Simulation summary

ZnInAlSe₄ (I4̄) by HSE06 => computed Eg^dir 2.35 eV, computed SOC-corrected band gap 2.22 eV, computed direct band gap with SOC 2.22 eV
Sc₇NCl₁₂ (R3̄) by HSE06 => computed Eg^dir 0.47 eV
C₁₄H₂₀O₂S (P1) by HSE06 => computed Eg^dir 4.45 eV, computed SOC-corrected band gap 4.45 eV
RbGe₂VCl₈ (P1̄) by HSE06 => computed Eg^dir 2.44 eV
VCoSi (F4̄3m) by HSE06 => computed Eg^dir 2.01 eV, computed SOC-corrected band gap 1.51 eV
RbLiNpBr6 (P-31c) by HSE06 => computed Eg^dir 3.27 eV
KCo(CO3)(PO4) (P-1) by HSE06 => computed Eg^dir 2.55 eV
Sr₂FeAlO₅ (Cmc2₁) by HSE06 => computed Eg^dir 3.65 eV
Na3NdEr2Te6 (C2/m) by HSE06 (remark: 4f levels left out) => computed Eg^dir 2.41 eV, computed SOC-corrected band gap 1.47 eV, computed direct band gap with SOC 2.28 eV
In2GeS4 (C2/m) by HSE06 => computed Eg^dir 1.73 eV, computed SOC-corrected band gap 1.15 eV
Na₃Cr(BO₃)(PO₄) (P2₁/m) by HSE06 => computed Eg^dir 5.17 eV
BaBiBS4 (P21/m) by HSE06 => computed Eg^dir 2.64 eV, computed SOC-corrected band gap 2.12 eV, computed direct band gap with SOC 2.20 eV; vs measured: BaBiBS4 (C2/m): band gap = 2.34 eV (experimental value quoted from Geng et al.)
Ag5InF8 (C2/m) by r2SCAN => computed Eg^dir 0.90 eV
cubic perovskite lanthanum aluminum oxide by GW (G₀W₀@r2SCAN) => computed Eg^dir 5.59 eV, spectral weight of the quasiparticle peak at the VBM 0.78, QP weight at the CBM 0.84, computed SOC-corrected band gap 5.31 eV, computed direct band gap with SOC 5.54 eV; vs measured: LaAlO3 (perovskite): band gap = 5.6 eV (d-state bandgap); LaAlO3 (perovskite, R-3c): band gap = 5.6 eV
Ca₂CrNbO₆ (I4/m) by HSE06 => computed Eg^dir 3.95 eV
CoMoO₃(SeO₃)·H₂O (P1̄) by HSE06 => computed Eg^dir 3.39 eV
ScNpS₃ (Cmcm) by HSE06 => computed Eg^dir 0.92 eV
AgNO2 (Imm2) by GW (G₀W₀@r2SCAN) => computed Eg^dir 3.75 eV, spectral weight of the quasiparticle peak at the VBM 0.74, QP weight at the CBM 0.75, computed SOC-corrected band gap 3.24 eV, computed direct band gap with SOC 3.74 eV
BaMnSe₃ (C2/c) by HSE06 => computed Eg^dir 0.22 eV
AgGaP₂O₇ (P2₁/c) by HSE06 => computed Eg^dir 4.94 eV, computed SOC-corrected band gap 4.87 eV
Ti(SO4)2 (C2/m) by HSE06 => computed Eg^dir 3.96 eV, computed SOC-corrected band gap 3.92 eV
CaPuO₂Br (P2₁/m) by r2SCAN => computed Eg^dir 0.69 eV, computed SOC-corrected band gap 0.49 eV
Rb₂AuO₂ (I4/mmm) by HSE06 => computed Eg^dir 1.64 eV, computed SOC-corrected band gap 1.62 eV
In(NH₃)F₃ (Aem2) by HSE06 => computed Eg^dir 6.30 eV, computed SOC-corrected band gap 6.30 eV